Computed values

Q: What does r2SCAN+D3(BJ) give for triclinic ScICl [No. 1] (+1.5% biaxial strain parallel to (001))?
A: The unit-cell edge length a is 7.593 Å, the cell parameter along the b axis is 7.705 Å, the lattice constant c is 8.026 Å, the crystallographic density D<sub>x</sub> is 3.892 g/cm³, the ⟨d<sub>NN</sub>⟩ is 2.680 Å and the min. Cl–1NN distance is 2.521 Å.

Task: estimate the PBEsol result for beta-brass (CuZn) (+1.5% biaxial strain parallel to (111)).
Answer: unit-cell edge length a 2.934 Å, crystallographic density D<sub>x</sub> 8.477 g/cm³, ⟨d<sub>NN</sub>⟩ 2.502 Å, min. Cu–1NN distance 2.502 Å, longest Cu–X distance (X = first-shell neighbor) 2.554 Å and out-of-plane strain ε<sub>⊥</sub> for the (111) orientation -0.847 %
Experiment gives unstrained CuZn (CsCl type (B2), Pm-3m) a = 2.951 Å. Experiment gives unstrained CuZn (zhanghengite, Pm-3m) a density of 8.32 g/cm³ (calculated from X-ray cell).

Task: estimate the r2SCAN result for monoclinic Hf<sub>4</sub>TeSe<sub>3</sub> [No. 5] (+0.8% biaxial strain parallel to (010)).
Answer: unit-cell edge length a 5.144 Å, cell parameter along the b axis 12.41 Å, lattice constant c 5.142 Å, crystallographic density D<sub>x</sub> 10.91 g/cm³, ⟨d<sub>NN</sub>⟩ 2.734 Å and min. Se–1NN distance 2.712 Å

Task: estimate the r2SCAN+D3(BJ) result for rhombohedral As<sub>10</sub>Te<sub>3</sub> [No. 166].
Answer: unit-cell edge length a 3.859 Å, lattice constant c 71.85 Å, crystallographic density D<sub>x</sub> 6.085 g/cm³, ⟨d<sub>NN</sub>⟩ 2.650 Å, min. Te–1NN distance 2.774 Å and longest Te–X distance (X = first-shell neighbor) 2.940 Å

Task: estimate the r2SCAN result for hexagonal Pd<sub>2</sub>Si [No. 189].
Answer: unit-cell edge length a 6.471 Å, lattice constant c 3.501 Å, crystallographic density D<sub>x</sub> 9.454 g/cm³, ⟨d<sub>NN</sub>⟩ 2.461 Å, min. Si–1NN distance 2.411 Å and longest Si–X distance (X = first-shell neighbor) 2.651 Å
Experimentally, Pd2Si (P-62m) has a = 6.49, c = 3.45 Å (C22 type) and a density of 9.589 g/cm³ (Fe2P type, X-ray density).

Task: estimate the r2SCAN result for orthorhombic MoCr<sub>2</sub>C [No. 63].
Answer: unit-cell edge length a 2.929 Å, cell parameter along the b axis 8.530 Å, lattice constant c 6.709 Å, crystallographic density D<sub>x</sub> 8.398 g/cm³ and ⟨d<sub>NN</sub>⟩ 2.130 Å

Task: estimate the r2SCAN result for monoclinic RuPd<sub>5</sub> [No. 12] (under uniaxial strain of -0.8% in the [100] direction).
Answer: unit-cell edge length a 4.722 Å, cell parameter along the b axis 8.282 Å, lattice constant c 4.748 Å, crystallographic density D<sub>x</sub> 11.97 g/cm³, ⟨d<sub>NN</sub>⟩ 2.719 Å and min. Pd–1NN distance 2.697 Å

Task: estimate the r2SCAN result for cubic CrIr<sub>3</sub> [No. 221] (under uniaxial strain of +1.5% in the [111] direction).
Answer: unit-cell edge length a 3.819 Å, crystallographic density D<sub>x</sub> 18.74 g/cm³, ⟨d<sub>NN</sub>⟩ 2.685 Å, min. Ir–1NN distance 2.685 Å, longest Ir–X distance (X = first-shell neighbor) 2.716 Å and strain averaged over the two transverse directions -0.232 %
Experiment gives unstrained CrIr3 (α', ordered Cu3Au type, Pm-3m) a = 3.801 Å.

Task: estimate the r2SCAN result for rhombohedral Al<sub>6</sub>C<sub>3</sub>N<sub>2</sub> [No. 166] (external pressure of 3 GPa).
Answer: unit-cell edge length a 3.236 Å, lattice constant c 40.00 Å, crystallographic density D<sub>x</sub> 3.103 g/cm³, ⟨d<sub>NN</sub>⟩ 1.889 Å, min. Al–1NN distance 1.808 Å and longest Al–X distance (X = first-shell neighbor) 1.994 Å
Measurements on Al6C3N2 (R-3m) at ambient pressure find a = 3.248 Å and a density of 3.04 g/cm³.

Task: estimate the r2SCAN result for orthorhombic Ta<sub>4</sub>Mo<sub>3</sub>Ir [No. 47] (+1.6% biaxial strain parallel to (001)).
Answer: unit-cell edge length a 3.277 Å, cell parameter along the b axis 4.599 Å, lattice constant c 8.887 Å, crystallographic density D<sub>x</sub> 14.92 g/cm³, ⟨d<sub>NN</sub>⟩ 2.750 Å and min. Ta–1NN distance 2.726 Å

Q: What does r2SCAN give for monoclinic V<sub>3</sub>SnGe<sub>5</sub> [No. 5]?
A: The unit-cell edge length a is 4.877 Å, the cell parameter along the b axis is 8.443 Å, the lattice constant c is 6.685 Å, the crystallographic density D<sub>x</sub> is 7.657 g/cm³, the ⟨d<sub>NN</sub>⟩ is 2.592 Å and the angle β between the conventional lattice vectors a and c is 90.12 degrees.

Q: What does rev-vdW-DF2 give for Bi4As4Se8TeS3 [Pm]?
A: The unit-cell edge length a is 6.878 Å, the cell parameter along the b axis is 3.968 Å, the lattice constant c is 19.02 Å, the crystallographic density D<sub>x</sub> is 6.425 g/cm³, the ⟨d<sub>NN</sub>⟩ is 2.719 Å and the angle β between the conventional lattice vectors a and c is 97.40 degrees.

Task: estimate the r2SCAN+D3(BJ) result for Hf3TiSe5Te3 [P3m1] (+0.8% uniaxial strain along [1-100]).
Answer: unit-cell edge length a 3.787 Å, lattice constant c 25.58 Å, crystallographic density D<sub>x</sub> 7.145 g/cm³, ⟨d<sub>NN</sub>⟩ 2.705 Å, min. Te–1NN distance 2.807 Å and longest Te–X distance (X = first-shell neighbor) 2.851 Å

Task: estimate the HSE06 result for tetragonal Na<sub>3</sub>GaI<sub>4</sub> [No. 139] (under uniaxial strain of +1.5% in the [110] direction).
Answer: unit-cell edge length a 6.567 Å, lattice constant c 13.07 Å, crystallographic density D<sub>x</sub> 3.810 g/cm³, ⟨d<sub>NN</sub>⟩ 3.247 Å, min. Na–1NN distance 3.209 Å and longest Na–X distance (X = first-shell neighbor) 3.284 Å

Task: estimate the HSE06+D3 result for triclinic C<sub>7</sub>H<sub>16</sub>F<sub>3</sub>NO<sub>3</sub>S [No. 2] (external pressure of 2 GPa).
Answer: unit-cell edge length a 7.384 Å, cell parameter along the b axis 8.208 Å, lattice constant c 8.497 Å, crystallographic density D<sub>x</sub> 1.622 g/cm³, ⟨d<sub>NN</sub>⟩ 1.159 Å and min. S–1NN distance 1.427 Å
When C7H16F3NO3S (P-1) is measured, a = 7.907, b = 8.817, c = 8.921 Å (single crystal, 173 K, single-crystal X-ray diffraction, on the paper's own axes).

Task: estimate the HSE06 result for orthorhombic CdAl<sub>2</sub>O<sub>4</sub> [No. 74].
Answer: unit-cell edge length a 5.795 Å, cell parameter along the b axis 6.036 Å, lattice constant c 8.421 Å, crystallographic density D<sub>x</sub> 5.195 g/cm³, ⟨d<sub>NN</sub>⟩ 1.881 Å and min. Al–1NN distance 1.785 Å